compound, symmetry, case, functional, remark, result, expt.
trilithium phosphide (Li3P), No. 191, -, GGA-PBE, -, calculated E_g (direct) 1.560 eV, -
beta-AlNi, -, -, GGA-PBE, -, average DOS within approximately ±0.2 eV of the Fermi level 0.420 states/eV per atom; ⟨v_F⟩ 7.333 10⁵ m/s; direction-averaged Drude plasma frequency 7.128 eV; ρ_0λ averaged over transport directions 7.428 10⁻¹⁶ Ω m², -
tungstia (WO3), No. 113, +2% biaxial strain in the (001) plane, LDA, -, conduction-band effective mass 0.46 m_e, "unstrained WO3 (P21/c): electron mass = 0.9 m_e (298 K, approximate value)"
Ga2Al2Sb3As, Fmm2, -, GGA-PBEsol, -, theoretical density 4.813 g/cm³; average distance from each atom to its closest neighbor 2.545 Å; unit cell dimension a 8.524 Å; unit-cell edge length b 8.525 Å; c lattice constant 12.03 Å; ⟨d⟩ from the Sb site to its 4 NNs 2.652 Å, -
Ag3Cu3Bi2, No. 25, +1.5% biaxial strain in the (001) plane, PET-MAD-S 1.6 (machine-learned potential), -, strain energy 1.503 meV/atom; half-trace of the in-plane stress tensor (compression negative) 0.767 GPa, -
ZrTi2NbO8, No. 2, -, SevenNet-0 (machine-learned potential), -, volume 11.8 Å³ per atom, -
La2Y2Lu2O9, No. 156, -1.2% uniaxial strain along [0001], GGA-PBE, doubtful, conduction-band effective mass 1.98 m_e, -
In3Al3PAs5, No. 156, -, LDA, -, K_0 69 GPa, -
beta-MgPd3, -, -, GGA-PBE, -, K_0 128 GPa, -
W2MoGeSi5, Cm, +1.5% uniaxial strain along [001], GGA-PBE, -, average DOS within approximately ±0.2 eV of the Fermi level 0.116 states/eV per atom; strain energy 3.242 meV/atom; uniaxial normal stress (compression negative) 4.991 GPa, -
K2WTlF6, No. 225, -, GGA-PBEsol, -, average DOS within approximately ±0.2 eV of the Fermi level 1.545 states/eV per atom, -
ordered Sr0.5Ca0.5F2, No. 166, -, HSE06@PBE, -, calculated E_g (direct) 9.345 eV, -
MoSSe, No. 187, +2% biaxial strain in the (0001) plane, GLLB-SC, -, directional harmonic mean hole mass ⟨1/m_h*⟩⁻¹ 0.701 m_e, -
In2GaAlN4, No. 156, -, GGA-PBEsol, -, volume 13.2 Å³ per atom, -
ordered Hf0.5Zr0.5Mn2, No. 186, spins ferromagnetic, LDA, doubtful, magnetic moment 0.00 μ_B/atom, -
In3GaSe3S, -, "two-dimensional (2D) nanosheet, -2.4% biaxial strain in its plane", LDA, doubtful, shortest S–neighbor distance in the first coordination shell 2.304 Å, -
RbSn2AsBr2, No. 187, -, rev-vdW-DF2, -, K_0 28 GPa, -
ordered BeI1.25Br0.75, No. 1, "-1.5% biaxial strain in the (001) plane, other dimensions held", GLLB-SC, doubtful, directional harmonic mean hole mass ⟨1/m_h*⟩⁻¹ 2.779 m_e, -
NaFeAs3O9, P-6c2, -, PBE+U, -, volume 15.3 Å³ per atom, -
molybdenum(IV) telluride (MoTe2), -, two-dimensional (2D) nanosheet, rSCAN, -, electron affinity χ 3.98 eV, -
bcc elemental antimony, -, -, GGA-PBE, doubtful: it includes the strain energy of another functional's geometry, energy relative to the R-3m phase 236.2 meV/atom, -
brownmillerite-type Sr2MnAlO5, -, -, PBE+U, -, unit cell dimension a 16.08 Å; unit-cell edge length b 5.424 Å; c lattice constant 5.431 Å, -
Cd4SSe2Te, No. 156, +2% biaxial strain in the (0001) plane, PBE+D3, -, calculated E_g (direct) 0.217 eV, -
mercury(II) sulfide (HgS), No. 152, -, GGA-PBE, -, unit cell dimension a 3.965 Å; c lattice constant 9.767 Å; theoretical density 8.718 g/cm³; average distance from each atom to its closest neighbor 2.680 Å, "a = 4.149, c = 9.495 Å (cinnabar, 298 K, X-ray diffraction), density = 8.1 g/cm³ (alpha, 298 K)"
Y3Ga8, No. 71, on the lattice of Ca3Ga8, rev-vdW-DF2, -, average DOS within approximately ±0.4 eV of the Fermi level 0.321 states/eV per atom, -
tin(IV) oxide (SnO2), No. 180, -, r²SCAN, -, theoretical density 3.651 g/cm³; average distance from each atom to its closest neighbor 1.928 Å; unit cell dimension a 5.998 Å; c lattice constant 6.600 Å; minimum distance from Sn to any other atom 1.928 Å, SnO2 (P42/mnm): density = 6.95 g/cm³ (298 K)
cubic germanium(II) selenide, -, -, GGA-PBEsol, -, volume 21.5 Å³ per atom, GeSe (Pnma): volume = 22.91 Å³/atom (diffraction)
Cs2MnS2, Ibam, -, PET-OMat-S (machine-learned potential), -, volume 34.0 Å³ per atom, volume = 33.54 Å³/atom (diffraction)
Sn3SiO8, Pmmm, -1% biaxial strain in the (010) plane, GGA-PBE, -, directional harmonic mean hole mass ⟨1/m_h*⟩⁻¹ 1.782 m_e; strain energy 3.539 meV/atom; half-trace of the in-plane stress tensor (compression negative) -5.022 GPa, -
cubic perovskite rubidium trifluorozincate, No. 221, -, LDA+U, -, volume 12.6 Å³ per atom, RbZnF3 (P63/mmc): volume = 14.50 Å³/atom (diffraction)
GaAlB2N4, No. 8, -2.4% biaxial strain in the (001) plane, GGA-PBEsol, -, volume 8.0 Å³ per atom, -
Pb2Sn2SeSTe2, No. 6, +1% biaxial strain in the (001) plane, GGA-PBE, doubtful: the gap is so narrow that the bands may be inverted, conduction-band effective mass 0.13 m_e, -